Simulation summary

Within r²SCAN+U, rhombohedral RhNiBa2O6 [R-3m] is found to have a largest atomic moment of 1.62 μB, a magnetisation of 0.17 T and a lead of parallel spins over the best other order of -17 meV per magnetic atom.
ZnMnCl4 [I-4] was studied in r²SCAN+U+rVV10 (remark: the magnetic order is undecided), where its largest atomic moment equals 4.35 μB, its magnetisation equals 0.00 T and its lead of parallel spins over the best other order equals 0.0 meV per magnetic atom.
Within PBE, monoclinic AlGdCaO4 [C2/m] is found to have a largest atomic moment of 6.79 μB, a magnetisation of 0.00 T and a lead of parallel spins over the best other order of -2.9 meV per magnetic atom.
Within r²SCAN+U, monoclinic CrScK2O4 [P2/m] is found to have a largest atomic moment of 2.51 μB, a magnetisation of 0.00 T and a lead of parallel spins over the best other order of -1 meV per magnetic atom.
tetragonal CrBiO3 [I-42d] was studied in r²SCAN+U, where its largest atomic moment equals 2.05 μB, its magnetisation equals 0.42 T, its size of the spin polarisation at Fermi level equals 83 % and its lead of parallel spins over the best other order equals 76 meV per magnetic atom. Measurements on CrBiO3 (C2/c) find a saturation moment per atom of 0.01 μB (in a saturating field, approximate weak net moment of antiferromagnet, below 120 K). Measurements on CrBiO3 (monoclinic distorted perovskite, C2/c) find an ordered moment of 2.55 μB (powder, for Cr, neutron diffraction).
monoclinic NbRuNa2O6 [C2/m] was studied in r²SCAN+rVV10, where its largest atomic moment equals 1.42 μB, its magnetisation equals 0.00 T, its size of the spin polarisation at Fermi level equals 0.0 % and its lead of parallel spins over the best other order equals -138 meV per magnetic atom.
cubic RhCoTiSi [F-43m] was studied in r²SCAN+rVV10, where its largest atomic moment equals 1.59 μB, its magnetisation equals 0.46 T, its size of the spin polarisation at Fermi level equals 100 % and its lead of parallel spins over the best other order equals 32 meV per magnetic atom.
Within r²SCAN+U, tetragonal CoKO2 [P4_12_12] is found to have a largest atomic moment of 2.70 μB, a magnetisation of 0.00 T and a lead of parallel spins over the best other order of -238.3 meV per magnetic atom.